We ran LAK on Ru2Ge3 [P-4c2] and found that its mean atomic volume is 15.8 A^3/atom. As measured, it has a volume of 14.76 Å³/atom (diffraction). When full-Heusler SnZrNi2 is calculated with rev-vdW-DF2, the mean atomic volume is 15.5 A^3/atom. Experiment gives SnZrNi2 (Fm-3m) a volume of 15.45 Å³/atom (diffraction). We ran PBE+D3 on Cr7C3 [Pnma] and found that its mean atomic volume is 9.2 A^3/atom. As measured, it has a volume of 9.63 Å³/atom (diffraction). We ran r2SCAN, at 300 K with vibrations on rock-salt NaF and found that its mean atomic volume is 12.5 A^3/atom. In the lab, it shows a volume of 12.49 Å³/atom (341 K, diffraction). When scheelite LuLiF4 is calculated with RPBE, the mean atomic volume is 12.5 A^3/atom. When the Pd-Hf-In compound Pd2HfIn [Fm-3m, No. 225] is calculated with revPBE, the mean atomic volume is 18.3 A^3/atom. We ran rVV10 on the Re-Al compound Re2Al [I4/mmm, No. 139] and found that its mean atomic volume is 14.8 A^3/atom. We ran RPBE on cubic SiP2 and found that its mean atomic volume is 16.1 A^3/atom. As measured, SiP2 (Pa-3) has a volume of 15.28 Å³/atom (diffraction).